| formula | space group | case | theory | calculated bandgap energy [eV] | lab value |
|---|---|---|---|---|---|
| Be | P6_3/mmc | under biaxial strain of -0.75% in the (10-10) plane | GGA-PBEsol | 0.00 | unstrained Be (P63/mmc): band gap = 0 eV (a metal, no gap) |